First-principles data

Crystal & Symmetry & Theory & Remark & Result & experiment \\
\hline
MgMnO$_3$ ilmenite & - & Boltzmann equation in the hybrid HSE06 & without scattering by spins & max/min LTC anisotropy at 300 K (DFT-HSE06 + BTE) 1.40; smallest eigenvalue of κ$_{lat}$ (HSE06, phonon BTE, T = 300 K) 16.74 W m⁻¹ K⁻¹; κ$_l$,avg (HSE06, T = 300 K) 21.26 W m⁻¹ K⁻¹ & - \\
TiO2 & P-3m1 & r2SCAN & - & mean atomic volume 12.2 Å³ per atom & TiO2 (P42/mnm): volume = 10.41 Å³/atom (diffraction) \\
rhombohedral La$_2$TeI$_2$ & R$\bar{3}$m & rev-vdW-DF2 & - & magnetic moment per atom 0.00 μB per atom & - \\
hexagonal SrPd$_5$(10$\bar{1}$0) slab & P6/mmm & r2SCAN+rVV10 & - & E$_{surf}$ 1.61 J/m^2 & - \\